Calculated properties

[r2SCAN+DMFT at 600 K with no U on the anions and a fixed double counting, paramagnetic, from the conductivity under 0.5 eV] Mn2NTe [Cmcm], double counting: fixed, bands: r2scan, kelvin: 600, wavelength: 5000: plasma energy of the conductivity under 0.5 eV by DMFT = 2.46 eV
[r2SCAN with the gap of HSE06, with independent particles] HgAl2SiSb4 [I-42m]: film's extinction coefficient k at 365 nm = 2.27, film's refractive index n at 365 nm = 3.65
[HSE06] RbNbO3 (rubidium niobate) [R3m]: calculated least direct gap = 4.85 eV
[r2SCAN] VB3 [C2/m]: shear modulus = 252 GPa, Young's modulus = 580 GPa
[Ziman's formula (on r2SCAN's electron-phonon coupling, with PBEsol's spin-orbit correction)] HfB (hafnium monoboride) [Cmcm], spin-orbit: if heavy: rise of the phonon-limited resistivity with temperature at 300 K = 0.418 % per K
[r2SCAN+rVV10] HgW2Se4 [P-3m1], (0001) surface: surface energy = 0.2 J/m2
[r2SCAN+rVV10, at 0 K, by one route] RbGeI3 (rubidium germanium iodide) [Pna21]: spontaneous polarisation = 10.5 μC/cm²
[HSE06 with spin-orbit coupling where it matters, at 300 K] LiBeP [P63mc]: density-of-states mass of the electrons in HSE06 = 2.13 mₑ
[HSE06] CdZnTe2 [I-42d]: calculated band gap = 1.9 eV
[r2SCAN+rVV10] KCuS [Cmcm]: bulk modulus = 23 GPa
[r2SCAN+rVV10] NaAgIn2Se4 [R-3m]: shear modulus = 27 GPa, Young's modulus = 70 GPa
[r2SCAN+DMFT at 600 K with no U on the anions and a fixed double counting, paramagnetic, from the conductivity under 0.5 eV] LiMgMn2GeAs [P4/nmm]: plasma energy of the conductivity under 0.5 eV by DMFT = 2.26 eV
[r2SCAN] CuHgZnGaTe4 [I-4], temperature: 300: lattice thermal conductivity along c at 300 K by the Boltzmann equation in r2SCAN = 2.35 W/(m K)
[r2SCAN] K2Hf3O6(O2) [Pmmn], (001) face: surface energy = 0.2 J/m2
[r2SCAN+rVV10] GaAsHBr [P3m1]: density = 4.16 g/cm³, cohesive energy = 2.91 eV/atom
[r2SCAN] Sc4N3 [R-3m]: shear modulus = 65 GPa, Young's modulus = 169 GPa
[fully quasi-harmonic phonons in HSE06 (with r2SCAN's k-mesh correction)] calcite-type aluminum orthoborate [R-3c]: mean linear thermal expansion at 300 K in the full quasi-harmonic approximation by HSE06 = 5.5 10⁻⁶/K
[r2SCAN, Reuss's bound at 300 K] calcite-type scandium borate [R-3c]: Reuss bulk modulus at 300 K by r2SCAN = 164.5 GPa [experiment: bulk modulus = 166 GPa (synchrotron powder XRD in a diamond anvil cell at room temperature)]
[PBEsol] Ir2Cu3 [R-3m]: volume = 13 Å³/atom
[r2SCAN] Cr3C2N [P-62m], spin-orbit: if heavy: phonon-limited resistivity at 300 K along the best direction in r2SCAN, with any correction for spin-orbit coupling = 5.22 μΩ cm, ratio of the highest to the lowest resistivity by direction in r2SCAN, with any correction for spin-orbit coupling = 1.55, phonon-limited resistivity at 77 K by Ziman's formula in r2SCAN, with any correction for spin-orbit coupling = 0.12 μΩ cm, rise of the phonon-limited resistivity with temperature at 300 K in r2SCAN, with any correction for spin-orbit coupling = 0.542 % per K, Drude lifetime of the electrons at 300 K in r2SCAN, with any correction for spin-orbit coupling = 46.1 fs, plasma energy in r2SCAN, with any correction for spin-orbit coupling = 3.93 eV
[r2SCAN] HfTa2N2 [R-3m]: formation energy = -1.3 eV/atom
[HSE06] InGaSb2 [I-42d]: calculated band gap = 0.6 eV [experiment: Ga0.5In0.5Sb (alloy, F-43m): band gap = 0.34 eV]
[r2SCAN] B2 W0.5Mo0.5(211) slab [Pm-3m]: work function = 4.2 eV
[strained cells' stresses (r2SCAN+rVV10)] ordered CdTe0.25Se0.75 [Pmm2]: longitudinal modulus, as AMSET was given it = 70 GPa